DFT results

When CuV₃P₄O₁₆ (Pm, monoclinic) is calculated with PBE+U, the volume is 12.2 Å³/atom.
When Sn₃Hf₃N₈ (R3̄m, rhombohedral) (biaxially strained by -2% in the (112̄0) plane) is calculated with DFT (PBEsol), the volume is 12.8 Å³/atom.
When Cu3Au-type MnPd₃ is calculated with SevenNet-0 (machine-learned potential), the volume is 15.2 Å³/atom. Experiment gives MnPd3 (I4/mmm) a volume of 14.83 Å³/atom (diffraction).
We ran PET-MAD-S 1.6 (machine-learned potential) on Si₅Ge₃ (P4̄3m, cubic) and found that its volume is 21.1 Å³/atom.
When GeSiS₂Se₂ (P1, triclinic) (ordering with P1 symmetry, 67% of pairs unlike) is calculated with DFT-LDA, the volume is 23.1 Å³/atom.
We ran DFT-LDA on IrPdGeSi (Pm) (-2.4% biaxial strain in the (100) plane) and found that its volume is 14.3 Å³/atom.
When TiRbCsBr₃I₃ (C2, monoclinic) is calculated with DFT (PBE), the volume is 39.9 Å³/atom.
We ran PET-MAD-S 1.6 (machine-learned potential) on cubic barium plumbate and found that its volume is 15.9 Å³/atom. In the lab, BaPbO3 (C2/m) shows a volume of 15.47 Å³/atom (diffraction).